r2SCAN predicts that Y2IrPtP2 (Imm2) (no spin) has an enthalpy of formation of -1.43 eV per atom.

PBE predicts that cubic Sc$_{3}$In (Fm$\bar{3}$m) has a maximum local moment m$_{max}$ of 0.43 Bohr magnetons, a spontaneous magnetization of 0.18 T, an absolute spin polarisation at the Fermi level of 51 % and an energy of the lowest non-ferromagnetic order relative to the ferromagnetic state of 9 meV per magnetic atom. In experiments on Sc3In (P63/mmc), the ordered moment is 0.066 μB (for Sc, magnetisation) and the net moment is 0.0338 μB/atom (extrapolated to 0 K, by magnetisation measurements).

DD-r2SCANH with spin-orbit coupling gives aluminium arsenide a calculated band gap E$_{g}$ of 2.26 eV. As measured, AlAs (F-43m) has a band gap of 2.16 eV (approximate).

HSE06, of the electrons alone, at long wavelengths predicts that BeTiO3 (Cmcm) has a double refraction of 0.342 and a n of 2.151.